{"formula": "ordered Zr0.25Hf0.75Si2", "sg": "C222", "xc": "rSCAN", "remark": "doubtful: it includes the strain energy of another functional's geometry", "formation energy from the elements [eV atom⁻¹]": -0.5}
{"formula": "CdZn2SSe2", "sg": "Cm", "case": "-1% uniaxial strain along [100]", "xc": "GGA-PBE", "volume per atom [A^3/atom]": 24}
{"formula": "β-trisilicon tetranitride", "sg": "P63/m", "experiment": "a = 7.61, c = 2.92 Å (β), density 3.196 g/cm³ (β, x-ray diffraction)", "xc": "GGA-PBEsol", "unit-cell edge length a [Å]": 7.648, "c [Å]": 2.919, "theoretical density [g/cc]": 3.151, "average nearest-neighbor distance [Å]": 1.741, "shortest N–neighbor distance in the first coordination shell [Å]": 1.738, "maximum first-shell bond length around nitrogen [Å]": 1.746}
{"formula": "HfCu intermetallic", "sg": "R-3m", "xc": "GGA-PBEsol", "electronic density of states near the Fermi level (within about 0.2 eV) [states/eV per atom]": 1.118, "average Fermi velocity [10⁵ m/s]": 3.339, "ΔE (vs. Cm phase) [meV atom⁻¹]": 311.7}
{"formula": "Pb4C3Ge", "sg": "P-4m2", "case": "-2% isotropic strain within the (001) plane", "xc": "GGA-PBEsol", "electronic density of states near the Fermi level (within about 0.2 eV) [states/eV per atom]": 0.202, "average in-plane stress (tensile positive) [GPa]": -1.742}
{"formula": "TiTaNbAl9 intermetallic", "sg": "Fmm2", "case": "+3% shear, axes [001] and [010]", "xc": "WC", "theoretical energy gap [eV]": 0.0}
{"formula": "AlB5N6", "sg": "Amm2", "case": "at 3 GPa", "xc": "GFN1-xTB (tight binding)", "CBM effective mass [m_0]": 0.75}
{"formula": "hexagonal cadmium(II) telluride", "experiment": "CdTe (P63mc): band gap 1.47 eV (film, UV-Vis absorption)", "xc": "PBEsol0", "theoretical min. direct gap [eV]": 1.901}
{"formula": "GaInO3 (gallium indium oxide)", "sg": "R3c", "xc": "GGA-PBEsol", "formation energy from the elements [eV atom⁻¹]": -1.8}
{"formula": "iron triantimonide skutterudite", "case": "uniaxial [111] strain of -2.4%, laterally clamped", "xc": "MACE-MPA-0 (machine-learned potential)", "elastic strain energy [meV atom⁻¹]": 5.599, "tension-positive uniaxial stress [GPa]": -3.090}
{"formula": "Pb2ZnCl6", "sg": "I4/mmm", "xc": "r²SCAN", "formation energy from the elements [eV atom⁻¹]": -1.3}
{"formula": "Sr2ZrTiO6 (strontium zirconium titanium oxide)", "sg": "Fm-3m", "xc": "GGA-PBEsol", "formation energy from the elements [eV atom⁻¹]": -3.3}
{"formula": "ZnCo2Se4 (zinc cobalt selenide)", "sg": "Fd-3m", "xc": "MACE-MPA-0 (machine-learned potential)", "volume per atom [A^3/atom]": 19}
{"formula": "monoclinic indium(II) selenide", "sg": "C2/m", "case": "+0.75% isotropic strain within the (010) plane", "xc": "PBE+D3", "remark": "doubtful: it relaxed to a cell whose proportions differ from the given one's by over 8%", "lowest ω_opt(Γ) (< 0 if imaginary) [cm^-1]": 53.93}
{"formula": "α-cristobalite silicon(IV) oxide", "sg": "P41212", "xc": "MACE-MPA-0 (machine-learned potential)", "ΔE vs. anatase [meV atom⁻¹]": -265.5}
{"formula": "LiH", "sg": "Fm-3m", "xc": "GGA-PBE", "theoretical min. direct gap [eV]": 2.987}
{"formula": "Mg2ZnO3", "sg": "P-3m1", "xc": "r²SCAN", "volume per atom [A^3/atom]": 9}
{"formula": "Sn2PtS5Se", "sg": "Cm", "case": "+1% biaxial strain in the (100) plane", "xc": "PBE+D3(BJ)", "unit-cell edge length a [Å]": 18.86, "length of lattice vector b [Å]": 3.714, "c [Å]": 5.601, "theoretical density [g/cc]": 5.685, "average nearest-neighbor distance [Å]": 2.476, "shortest S–neighbor distance in the first coordination shell [Å]": 2.389}
{"formula": "Dy2Ni6Ge3 (dysprosium nickel germanide)", "sg": "P-62m", "xc": "GGA-PBE", "formation energy from the elements [eV atom⁻¹]": -0.5}
{"formula": "Cs2SiF6", "sg": "Fm-3m", "experiment": "highest zone-centre phonon 723 cm⁻¹ (powder, infrared absorption in Nujol mull)", "xc": "r²SCAN", "remark": "without LO-TO splitting", "highest Γ-point phonon frequency [cm^-1]": 719}
{"formula": "niobium monophosphide", "sg": "I41md", "case": "-1% isotropic strain within the (001) plane", "xc": "GGA-PBE", "lattice strain Δd/d0 of the (001) planes [%]": 0.904}
{"formula": "Ni6SbTe2", "sg": "I4mm", "case": "+1% isotropic strain within the (110) plane", "xc": "LDA", "electronic density of states near the Fermi level (within about 0.2 eV) [states/eV per atom]": 0.682, "elastic strain energy [meV atom⁻¹]": 1.481, "average in-plane stress (tensile positive) [GPa]": 1.722}
{"formula": "L12 MnPt3", "sg": "Pm-3m", "case": "spins alternating (110) planes", "experiment": "MnPt3 (Cu3Au type, Pm-3m): saturation moment per atom 1.03 μB (77 K)", "xc": "optB88-vdW", "magnetization M [μB per atom]": 0.0}
{"formula": "VPtS2Se2", "case": "two-dimensional structure", "xc": "GGA-PBEsol", "work function Φ [eV]": 5.3}